GeMg$_4$SeTe$_4$ in No. 139, at a pressure of 4 GPa by DFT-r2SCAN => lattice constant a 4.065 Å, lattice constant c 28.87 Å, density 5.286 g/cm³, mean distance to the nearest neighbour 2.826 Å, mean distance from the Ge site to its 6 nearest neighbours 2.880 Å
SnSi$_2$ in No. 10 by DFT-r2SCAN => lattice constant a 7.135 Å, lattice constant b 4.119 Å, lattice constant c 10.06 Å, density 3.929 g/cm³, mean distance to the nearest neighbour 2.442 Å, β of the conventional cell 90.73 °
V2Pt3Pd in Pmm2 by DFT-r2SCAN => lattice constant a 2.718 Å, lattice constant b 3.791 Å, lattice constant c 8.341 Å, density 15.33 g/cm³, mean distance to the nearest neighbour 2.681 Å, mean distance from Pt to its 12 nearest neighbours 2.733 Å
Cs$_5$AuBr$_4$ in No. 139 by DFT-r2SCAN => lattice constant a 5.168 Å, lattice constant c 36.55 Å, density 4.018 g/cm³, mean distance to the nearest neighbour 3.651 Å
Pd$_4$AuSn in No. 12, uniaxial [001] strain of -1.5% by DFT-r2SCAN => lattice constant a 8.845 Å, lattice constant b 3.986 Å, lattice constant c 5.725 Å, density 12.81 g/cm³, mean distance to the nearest neighbour 2.796 Å, shortest distance from Au to its first shell of neighbours 2.814 Å
MoRh$_2$ in No. 71 by DFT-r2SCAN => lattice constant a 2.713 Å, lattice constant b 3.828 Å, lattice constant c 8.231 Å, density 11.72 g/cm³, mean distance to the nearest neighbour 2.713 Å
GaScIn$_2$N$_4$ in No. 8 by DFT-HSE06 => lattice constant a 10.52 Å, lattice constant b 3.195 Å, lattice constant c 5.526 Å, density 7.263 g/cm³, mean distance to the nearest neighbour 2.198 Å, β of the conventional cell 99.83 °
GdTeSe$_2$O in No. 129 by DFT-PBEsol => lattice constant a 4.019 Å, lattice constant c 13.53 Å, density 6.974 g/cm³, mean distance to the nearest neighbour 2.517 Å, shortest distance from O to its first shell of neighbours 2.296 Å, longest distance from O to its first shell of neighbours 2.296 Å
Ta2CN in Amm2 by DFT-r2SCAN => lattice constant a 5.871 Å, lattice constant b 9.134 Å, lattice constant c 5.263 Å, density 13.69 g/cm³, mean distance to the nearest neighbour 2.099 Å
Tl$_2$Pb$_2$S$_3$ in No. 12, ε$_{biax}$ = -1% in the (001) plane by r2SCAN+rVV10 => lattice constant a 13.80 Å, lattice constant b 4.103 Å, lattice constant c 6.834 Å, density 7.928 g/cm³, mean distance to the nearest neighbour 2.776 Å, shortest distance from Tl to its first shell of neighbours 2.898 Å
Pt2AuZn3 in P4/mmm, at 4.5 GPa by DFT-r2SCAN => lattice constant a 2.836 Å, lattice constant c 10.68 Å, density 15.14 g/cm³, mean distance to the nearest neighbour 2.654 Å, shortest distance from Au to its first shell of neighbours 2.770 Å, longest distance from Au to its first shell of neighbours 2.836 Å
Cd$_3$ZnS$_3$Te in No. 6 by DFT-HSE06 => lattice constant a 6.845 Å, lattice constant b 4.223 Å, lattice constant c 7.269 Å, density 4.951 g/cm³, mean distance to the nearest neighbour 2.488 Å, β of the conventional cell 90.54 °
In$_2$GaAl$_3$P$_6$ in No. 157 by DFT-r2SCAN => lattice constant a 6.859 Å, lattice constant c 6.510 Å, density 3.544 g/cm³, mean distance to the nearest neighbour 2.391 Å, mean distance from In to its 4 nearest neighbours 2.529 Å
LiNaMoSe$_4$ in No. 82 by DFT-r2SCAN => lattice constant a 6.403 Å, lattice constant c 11.00 Å, density 3.254 g/cm³, mean distance to the nearest neighbour 2.435 Å
Cs2PtF6 in Fm-3m by DFT-HSE06 => lattice constant a 9.172 Å, density 4.948 g/cm³, mean distance to the nearest neighbour 2.236 Å; vs lab value: a = 9.055 Å (X-ray powder diffraction)
KScS2 in R-3m by DFT-r2SCAN => lattice constant a 3.827 Å, lattice constant c 21.77 Å, density 2.674 g/cm³, mean distance to the nearest neighbour 2.746 Å; vs lab value: a = 3.811 Å (single crystal, single-crystal X-ray diffraction)
Mg$_2$H$_2$O$_3$ in No. 164 by HSE06+D3 => lattice constant a 3.037 Å, lattice constant c 7.297 Å, density 2.809 g/cm³, mean distance to the nearest neighbour 1.435 Å, shortest distance from O to its first shell of neighbours 0.957 Å, longest distance from O to its first shell of neighbours 2.129 Å
2H-Si$_{0.5}$Ge$_{0.5}$, at a pressure of 4 GPa by DFT-HSE06 => lattice constant a 3.854 Å, lattice constant c 6.367 Å, density 4.084 g/cm³, mean distance to the nearest neighbour 2.365 Å, shortest distance from Ge to its first shell of neighbours 2.365 Å, longest distance from Ge to its first shell of neighbours 2.381 Å
CuGaCl$_4$ in No. 82, ε$_{biax}$ = +2% in the (001) plane by DFT-r2SCAN => lattice constant a 5.568 Å, lattice constant c 9.966 Å, density 2.956 g/cm³, mean distance to the nearest neighbour 2.217 Å, shortest distance from Ga to its first shell of neighbours 2.197 Å, longest distance from Ga to its first shell of neighbours 2.197 Å
beta-Si$_3$N$_4$, at a pressure of 6 GPa by DFT-r2SCAN => lattice constant a 7.546 Å, lattice constant c 2.885 Å, density 3.274 g/cm³, mean distance to the nearest neighbour 1.719 Å, shortest distance from N to its first shell of neighbours 1.717 Å, longest distance from N to its first shell of neighbours 1.723 Å; vs lab value: Si3N4 (β, P63/m) at ambient pressure: a = 7.608, c = 2.911 Å, density 3.1 g/cm³ (ceramic, hot-pressed)
BaAl2S4 in I422 by DFT-HSE06 => lattice constant a 7.821 Å, lattice constant c 5.900 Å, density 2.941 g/cm³, mean distance to the nearest neighbour 2.408 Å
In$_5$GaAs$_2$Bi$_4$ in No. 5 by DFT-r2SCAN => lattice constant a 14.49 Å, lattice constant b 6.459 Å, lattice constant c 9.117 Å, density 6.682 g/cm³, mean distance to the nearest neighbour 2.692 Å, β of the conventional cell 108.3 °
NaCN in Cc by DFT-PBEsol (remark: doubtful) => lattice constant a 6.412 Å, lattice constant c 8.315 Å, β of the conventional cell 106.6 °
BeCdSn$_2$As$_4$ in No. 82 by DFT-r2SCAN => lattice constant a 5.842 Å, lattice constant c 11.78 Å, density 5.439 g/cm³, mean distance to the nearest neighbour 2.420 Å
AgIn$_3$P$_2$Se$_2$ in No. 115 by DFT-r2SCAN => lattice constant a 4.194 Å, lattice constant c 12.24 Å, density 5.187 g/cm³, mean distance to the nearest neighbour 2.584 Å
Y$_2$In$_2$Se in No. 12 by DFT-r2SCAN => lattice constant a 7.657 Å, lattice constant b 4.422 Å, lattice constant c 8.083 Å, mean distance to the nearest neighbour 2.897 Å, mean distance from In to its 3 nearest neighbours 2.733 Å
NaLiBe$_2$Sb$_2$ in No. 164, uniaxial [11-20] strain of +1.2% by DFT-PBEsol => lattice constant a 4.132 Å, lattice constant c 7.865 Å, density 4.131 g/cm³, mean distance to the nearest neighbour 2.628 Å, shortest distance from Be to its first shell of neighbours 2.477 Å, longest distance from Be to its first shell of neighbours 2.781 Å
Pb$_2$TiNbO$_6$ in No. 123 by DFT-r2SCAN => lattice constant a 4.002 Å, lattice constant c 7.999 Å, density 8.443 g/cm³, mean distance to the nearest neighbour 2.140 Å, shortest distance from Nb to its first shell of neighbours 2.001 Å, longest distance from Nb to its first shell of neighbours 2.018 Å
ordered Mg$_{1.5}$Zn$_{0.5}$Au in No. 65 by DFT-r2SCAN => lattice constant a 4.605 Å, lattice constant b 13.87 Å, lattice constant c 3.269 Å, density 8.462 g/cm³, mean distance to the nearest neighbour 2.797 Å
VF5 in Cc by r2SCAN+D3(BJ) (remark: doubtful: two programs disagree under rVV10) => lattice constant a 7.429 Å, lattice constant c 7.742 Å, shortest distance from F to its first shell of neighbours 1.696 Å
Hg$_2$Zn$_3$S$_2$Te$_3$ in No. 160, ε$_{biax}$ = +0.5% in the (10-10) plane by DFT-r2SCAN => lattice constant a 4.248 Å, lattice constant c 52.62 Å, density 6.294 g/cm³, mean distance to the nearest neighbour 2.508 Å, shortest distance from Te to its first shell of neighbours 2.628 Å, longest distance from Te to its first shell of neighbours 2.813 Å
In$_4$Ga$_2$As$_3$Sb$_3$ in No. 156 by DFT-r2SCAN => lattice constant a 4.383 Å, lattice constant c 21.57 Å, density 5.501 g/cm³, mean distance to the nearest neighbour 2.642 Å, shortest distance from As to its first shell of neighbours 2.470 Å, longest distance from As to its first shell of neighbours 2.673 Å